First-principles data

[DFT-LDA] Sb2Se2Te (space group R-3m) (remark: doubtful: the gap is so narrow that the bands may be crossed or inverted): theoretical band gap E_g = 0.06 eV
[HSE06@PBE] orthorhombic tridymite (SiO2) (space group C2221): theoretical band gap E_g = 7.36 eV [experiment: SiO2 (phase not stated): band gap 9.0 eV (300 K)]
[GLLB-SC] Re3Te2Se2Br (space group P-1): theoretical band gap E_g = 0.90 eV
[HSEsol] Sb2Se3 (space group Pnma), isolated sheet, 1-layer: theoretical band gap E_g = 1.34 eV [experiment: bulk Sb2Se3 (orthorhombic, Pnma): band gap 1.2 eV (0 K, approximate)]
[LAK] HgZn3S4 (space group Cm), (010) surface, 3.9 Å film: theoretical band gap E_g = 3.00 eV
[HSE06@PBE] ordered GeS0.5Te0.5 (010) (space group Cm), t_film = 8.1 Å: theoretical band gap E_g = 1.47 eV
[LDA (VWN)] CsCl-type PdMg (110), t_film = 11.3 Å: theoretical band gap E_g = 0.00 eV
[GGA-PBE] molybdenum titanium carbide MoTiC2 (space group P-6m2): theoretical band gap E_g = 0.00 eV
[GGA-PBEsol] ordered Hf0.5Ti0.5Si2 (001) (space group P2/c), t_film = 12.1 Å: theoretical band gap E_g = 0.00 eV
[HSE06@PBE] NaLaO2 (space group R-3m): theoretical band gap E_g = 5.51 eV
[r²SCAN] ZrHf3CN3 (11-20) (space group R3m), t_film = 4.9 Å: theoretical band gap E_g = 0.00 eV
[GGA-PBEsol] Mn-Ni compound MnNi2, thin (110)-oriented layer, ~8 Å thick, outermost Ni replaced by Li: theoretical band gap E_g = 0.00 eV
[HSE06@PBE] rock-salt MgS (space group Fm-3m), (001) surface, 10.4 Å film: theoretical band gap E_g = 4.00 eV
[optB88-vdW] tantalum zirconium nitride Ta2ZrN3 (space group P-62m), (10-10) surface plane, t_film = 18.3 Å: theoretical band gap E_g = 0.00 eV
[r²SCAN] hafnium tantalum niobium nitride HfTa2Nb3N6 (space group Pm): theoretical band gap E_g = 0.00 eV
[HSE03] As2Se3 (space group C2/m), sheet, 3 layers (remark: doubtful: the step to a band edge, which was taken from another method's bands, may not hold here): theoretical band gap E_g = 1.00 eV [experiment: As2Se3 (P21/c): band gap 1.99 eV (an indirect gap, at 10 K, by electroabsorption, on a single crystal)]